Simulation summary

compound & space group & theory & theoretical band gap [eV] & lab value \\
\hline
Sc3IF8 & Amm2 & HSE & 3.59 & - \\
AgF₆FeLi₂ & R3 & r2SCANh & 3.07 & - \\
S₂SeSn₃ & Pnma & HSE & 1.26 & - \\
CsO₃P & Pnma & r2SCAN+rVV10 & 5.64 & - \\
Li2SrTa2O7 & I4/mmm & an optimally tuned hybrid with spin-orbit coupling & 4.35 & band gap 3.9 eV (powder, diffuse reflectance) \\
F₂LiNa & P4̄m2 & HSE & 8.39 & - \\
LiPRa & P4/nmm & HSE & 0.85 & - \\
H₆LiMnSr₂ & R3̄m & HSE & 3.22 & - \\